At the GGA-PBEsol level, beta-LiPb (space group Pm-3m) shows an elastic stiffness constant C44 of 17.31 GPa, a Hill-averaged Poisson ratio of 0.324, a v_L (polycrystal) of 2.602 km s⁻¹, an aggregate shear-wave velocity V_S of 1.328 km s⁻¹ and a Debye temperature derived from elastic moduli of 158.9 K.
At the TPSS level, Ru2Ni (space group P-62m) shows a volume of 12.6 Å3/atom.
According to GGA-PBEsol, CoNi3Fe3Mn (space group #25) has a volume of 11.0 Å3/atom.
According to GGA-PBE, FeNi (space group #166) has a magnetic moment of 1.61 Bohr magnetons per atom. In the lab, FeNi (alloy, Fm-3m) shows a saturation moment per atom of 1.64 μB (magnetic induction).